First-principles data

- VFeIr2 (space group Pmmm): DFT (LDA) net magnetization 0.57 μB per atom
- Mn2Fe2PdPt5Ni6 (space group Fmm2): DFT-PBEsol net magnetization 1.18 μB per atom
- Na2IrF6 (space group P-31m), biaxially strained by +1% in the (0001) plane, cell otherwise fixed: DFT-PBEsol net magnetization 0.11 μB per atom
- HfVO4 (space group I4_1md): DFT-PBEsol net magnetization 0.17 μB per atom
- Ni3Co4Al (space group P4/mmm), lattice parameters set to Ti3Co4Al values: rev-vdW-DF2+SOC net magnetization 0.95 μB per atom
- MgCrRh4Ga2 (space group P4/mmm): r²SCAN+rVV10 net magnetization 0.00 μB per atom
- Ca2CoNi3 (space group C2/m), uniaxial [010] strain of +2.4%: HSE12 net magnetization 0.14 μB per atom
- ZrTa2TiO8 (space group P2/m), at 7.5 GPa: DFT-PBEsol net magnetization 0.09 μB per atom
- CoF2 (space group Pa-3), up-up-down-down magnetic structure: DFT (LDA) net magnetization 0.00 μB per atom
- KErS2 (space group P63/mmc): DFT-r2SCAN net magnetization 0.75 μB per atom
- C8H5NiS5 (space group P2_1), pressurized to 3 GPa: AK13 net magnetization 0.05 μB per atom
- CuCoRhF6 (space group P312): DFT-r2SCAN net magnetization 0.33 μB per atom
- C16H28CuN2O2 (space group C2/c): LDA+U net magnetization 0.02 μB per atom
- TaVSSe3 (space group P3m1): optB88-vdW net magnetization 0.13 μB per atom
- Ti3VS3Se5 (space group P3m1): rev-vdW-DF2 net magnetization 0.06 μB per atom
- BaVS3 (space group Pm-3m), pressurized to 2 GPa: DFT-r2SCAN (remark: doubtful) net magnetization 0.20 μB per atom
- C8H20AsLiO4 (space group C2/c), pressurized to 3 GPa: LDA+SOC net magnetization 0.06 μB per atom
- rocksalt NpS: DFT-r2SCAN net magnetization 2.08 μB per atom
- FeCoSn (space group P6_3/mmc): LDA (VWN) net magnetization 1.00 μB per atom; vs lab value: saturation moment per atom 0.8567 μB (polycrystal, 5 K, SQUID magnetometry)
- tetragonal rutile VO2, uniaxial [110] strain of -2.25%: DFT (LDA) net magnetization 0.32 μB per atom
- Sc3CrHf3N8 (space group R-3m): MVS net magnetization 0.18 μB per atom
- Co2Rh2NiAg (space group Amm2), lattice parameters set to Co2Cu2NiAg values: DFT-PBEsol net magnetization 0.88 μB per atom
- CoPd5 (space group R32), pressurized to 3 GPa: MS-PBEl net magnetization 0.67 μB per atom
- Co4PtAl3 (space group P4mm): AM05 net magnetization 0.60 μB per atom
- CoFe (space group Cmme), under +3.38% shear between [010] and [100]: DFT-r2SCAN net magnetization 2.27 μB per atom; vs lab value: unstrained CoFe (CsCl type (B2), Pm-3m): saturation moment per atom 2.35 μB (atomically ordered)
- PuPb (space group Cmmm): DFT (LDA) net magnetization 2.90 μB per atom
- Co6PtPd (space group P4/mmm), uniaxial [110] strain of +3.6%: DFT (LDA) net magnetization 1.41 μB per atom
- SrCrFeP2 (space group I-4m2): DFT-HSE06 net magnetization 0.95 μB per atom
- TiPtIn (space group P-62m): v2-sregTM net magnetization 0.13 μB per atom
- Mn5In (space group Cmmm): r²SCAN+SOC (remark: doubtful) net magnetization 0.52 μB per atom
- BaCrF6 (space group Fm-3m), spins parallel: DFT (LDA) net magnetization 0.25 μB per atom
- VMnAl2 (space group P4/mmm), biaxially strained by +3% in the (001) plane, cell otherwise fixed: DFT-PBEsol net magnetization 0.57 μB per atom